DFT results

At the SevenNet-l3i5 (machine-learned potential) level, Au₄InAg (R3) shows a volume of 18.7 Å³/atom. As measured, unstrained HAlO2 (Pnma) has a volume of 7.38 Å³/atom (diffraction). At the DFT (r2SCAN) level, HAlO₂ (Pa-3) (uniaxially strained by +2.4% along [001]) shows a volume of 6.8 Å³/atom. At the rigid-ion Morse (force field) level, Mg₂Zn₃O₅ (I-4m2) (uniaxially strained by -0.75% along [001]) shows a volume of 11.8 Å³/atom. According to PET-OMAD-S (machine-learned potential), Ca₂TaSnO₆ (P4/mmm) has a volume of 12.9 Å³/atom. According to DFT (r2SCAN), orthorhombic CsSnBr3 (Pnma) has a volume of 37.4 Å³/atom. At the DFT-PBEsol level, SrFe₂ZrO₆ (P4/mmm) (at 8 GPa) shows a volume of 9.8 Å³/atom. In the lab, Al2O3 (R-3c) shows a volume of 8.50 Å³/atom (diffraction). According to AM05+U, Al2O3 (P-4m2) has a volume of 10.2 Å³/atom. According to rVV10, SnBiSbS₄ (R3m) has a volume of 25.9 Å³/atom.